Computed values

We ran rVV10 on Pt2Mo2Se7Te in #156 and found that its bulk elastic modulus is 41 GPa.
In experiments on unstrained SiC (R3m), the volume is 10.33 Å³/atom (diffraction). When SiC in #136 (biaxially strained by +0.8% in the (001) plane) is calculated with MACE-MPA-0 (machine-learned potential), the volume is 11.2 A^3/atom.
When NiIrW6 in #200 is calculated with HSE, the heat of formation is 0.15 eV/atom.
When RhCdAuZn3 in I4/mmm is calculated with vdW-DF-C09 (remark: doubtful: it includes the strain energy of another functional's geometry), the RhAu2Zn3–RhCd2Zn3 mixing energy (P4/mmm endmembers as reference) is -22.61 meV atom⁻¹.